r2SCAN meta-GGA run on Al1 C3 Ti4 (No. 194), (10-12)-oriented surface finished: E_vac − E_F = 3.50 eV
r2SCAN meta-GGA run on Cs1 F7 Sb2 (No. 15) finished: mass density = 4.62 g/cm³, formation energy with respect to competing phases = -9 meV atom⁻¹, cohesive energy = 3.85 eV atom⁻¹
anisotropic Eliashberg theory in r2SCAN run on Ru1 Tm6 Zn5 (No. 65) finished: Tc within anisotropic Migdal-Eliashberg theory at the r2SCAN level = 0.2 K
r2SCAN meta-GGA run on Al3 Ge2 Lu3 Pt1 (No. 189) finished: modulus of elasticity in shear = 66 GPa, Young's modulus of elasticity = 165 GPa
r2SCAN+U run on V5O12 (P21/c) (remark: without LO-TO splitting) finished: top zone-centre optical mode = 1023 1/cm
r2SCAN meta-GGA run on D03 Ta3W (No. 225) finished: width of the hyperbolic energy window = 0.00 eV, chroma = 1, lightness L* = 73.4, color coordinate a* = 0.00, color coordinate b* = -1, minimum plasma energy over polarizations = 8.36 eV
GGA-PBEsol run on Fe1 Ir3 (No. 221) finished: maximum spin polarization of the phonon-limited current over all directions = 0.00 %, magnitude of the mean phonon-limited current spin polarization = 0.00 %, lowest principal resistivity ρ_min at 300 K (phonon scattering only) = 18.20 micro-ohm cm
HSE06 hybrid DFT run on Cs2 Se4 Si1 (No. 12) finished: theoretical E_g (direct) = 2.97 eV
HSE06 hybrid DFT run on manganochromite (manganese chromite) finished: HSE06 frequency of the strongest IR mode = 464 1/cm, IR intensity of the strongest mode (HSE06) = 2813 km/mol per formula unit, volume-normalised total infrared band strength at the HSE06 level = 62.02 km/mol per Å³, fraction of the total IR intensity in the strongest line (HSE06) = 61 %, ω_max(Γ) in HSE06 without LO-TO splitting = 693 1/cm
an independent-particle absorption spectrum (r2SCAN, shifted to HSE06's gap) run on zinc telluride (ZnTe) finished: theoretical absorption onset relative to the band gap = 0.03 eV
revTPSS run on alpha′-FeCo finished: formation enthalpy = -0.09 eV atom⁻¹
DD-r2SCANH with spin-orbit coupling run on K2 S7 Sb4 (No. 15) finished: smallest vertical gap relative to the band gap E_g, both from DD-r2SCANH = 0.22 eV
r2SCAN meta-GGA run on BaY2F8 (C2/m) finished: bulk modulus B = 89 GPa
r2SCAN meta-GGA run on lithium metaborate (LiBO2) (No. 122) finished: theoretical band-gap energy = 8.12 eV [expt.: LiBO2 (P21/c): optical gap 7.56 eV (vacuum-UV transmission cutoff)]
r2SCAN+rVV10 run on mullite-type Bi2Al4O9, (010)-oriented surface finished: ionization potential = 5.82 eV
r2SCAN+rVV10 with independent particles and HSE06's gap, where absorption reaches 1 per μm run on Al2 Si1 Te1 (No. 164) (remark: by direct transitions alone, 1.19 eV above the indirect gap) finished: E(α = 1 μm⁻¹) = 1.64 eV